{"formula": "monoclinic F4SbTl", "sg": "C2, monoclinic", "xc": "MACE-MPA-0 (machine-learned potential)", "remark": "without LO-TO splitting", "highest zone-center phonon [cm-1]": 487}
{"formula": "Al2BiSbTe4", "sg": "P2/m", "case": "at 1 GPa", "xc": "PBEsol", "remark": "without LO-TO splitting", "highest zone-center phonon [cm-1]": 257}
{"formula": "MnTe2", "sg": "P63/mmc", "xc": "vdW-DF2", "remark": "not the ground state; without LO-TO splitting", "highest zone-center phonon [cm-1]": 194, "experimental value": "MnTe2 (Pa-3): highest zone-centre phonon 183 cm⁻¹ (single crystal, polarised Raman scattering)"}
{"formula": "orthorhombic BaCu2GeSe4", "sg": "I222, orthorhombic", "case": "(001) plane strained biaxially by +1.5%", "xc": "PET-MAD-S 1.6+D3(BJ) (machine-learned potential)", "remark": "without LO-TO splitting", "highest zone-center phonon [cm-1]": 268}